formula  space group  system  functional  remark  net spin moment [μB/atom]  experiment
Ti2CrCoPt2Al2  Pmmm  +0.75% uniaxial strain along [100]  r²SCAN  doubtful  0.1  -
FeB-type manganese monoboride  Pnma  ε_[010] = -1.5%, uniaxial  r²SCAN  -  1.0  unstrained MnB (Pnma): saturation moment per atom = 0.93 μB (VSM)
hexagonal Mn3Se4  P63/m  -  LDA  -  1.2  -
RbTmO2  R-3m  -  r²SCAN  -  0.5  -
Mn4GaGe3  R3  +3.6% biaxial strain in the (10-10) plane, other dimensions held  PBEsol  -  1.0  -
cubic CaMoF6  Fm-3m  -  PBEsol+SOC  -  0.2  -
monoclinic RhCo6  C2/m  biaxially strained by +1% in the (001) plane  r²SCAN  -  1.8  -
tetragonal ScTiCo2  P4/mmm  -  PBEsol  -  0.2  -
tetragonal BaAg2CuF8  I-4  at 15 GPa  vdW-DF-C09  doubtful: the run may have ended in a false, metastable or unconverged electronic or spin state  0.0  -
tetragonal CoPd4Ni2Au  P4mm  -  r²SCAN  -  0.6  -
monoclinic NbCr2MnO8  Cm  -  HSE03  -  0.7  -
monoclinic VSnSe3Te  C2/m  in the unit cell of VPtSe3Te  SOGGA  -  0.1  -
orthorhombic MnFeGe  Pmmn  -  optB88-vdW  -  1.6  -
MnIrZn4  C2/m  -  r²SCAN  -  0.0  -
monoclinic HfZrFe7  Cm  -  PBEsol  -  1.4  -
tetragonal BeMnO2  I-42d  -  TM  not the ground state  1.2  -
tetragonal WFeNi6  P4/mmm  at 5 GPa  PBEsol  -  0.6  -
monoclinic TlCrIO6  C2  magnetic ordering: UUD  HSE06  -  0.1  -
tetragonal GdCoPb5  P4/mmm  -  PBEsol  -  1.1  -
orthorhombic Ti3NbRu3Co  Amm2  -  BEEF-vdW  -  0.2  -
monoclinic strontium iron niobate  C2/m  ε_[010] = +2.4%, uniaxial  HSE06  not the ground state  0.5  -
VPdTe4  Cm  -  BEEF-vdW  -  0.2  -
tetragonal Fe2Ru9Cu  P4/mmm  biaxially strained by -0.75% in the (001) plane  v2-sregTM  -  0.1  -
cubic PuGe3  Pm-3m  -  LDA (VWN)  not the ground state  0.0  -